B5N4As (I-4) by PET-OMAD-S (machine-learned potential) (remark: without LO-TO splitting) => highest zone-center phonon frequency 1049 cm⁻¹
Pb2SiGe3 (Imm2) by SevenNet-l3i5 (machine-learned potential) (remark: without LO-TO splitting) => highest zone-center phonon frequency 341 cm⁻¹
CuInSe₂ (P3m1, #156) by r2SCAN (remark: without LO-TO splitting) => highest zone-center phonon frequency 231 cm⁻¹ [expt.: CuInSe2 (I-42d): highest zone-centre phonon 212 cm⁻¹ (unpolarised far-infrared reflectivity)]
AlLa₂O₆Sc (P6̄m2, #187) by r2SCAN (remark: without LO-TO splitting) => highest zone-center phonon frequency 701 cm⁻¹
Cd₅SeTe₄ (R3m, #160), under biaxial strain of -1% in the (0001) plane by Stillinger-Weber (force field) (remark: without LO-TO splitting) => highest zone-center phonon frequency 238 cm⁻¹
MoPd₃ (P6₃/mmc, #194) by r2SCAN (remark: without LO-TO splitting) => highest zone-center phonon frequency 233 cm⁻¹
SrCaPtZn (F-43m) by PBEsol (remark: without LO-TO splitting) => highest zone-center phonon frequency 180 cm⁻¹
HfTi4MoN6 (P4/mmm) by PBEsol (remark: without LO-TO splitting) => highest zone-center phonon frequency 634 cm⁻¹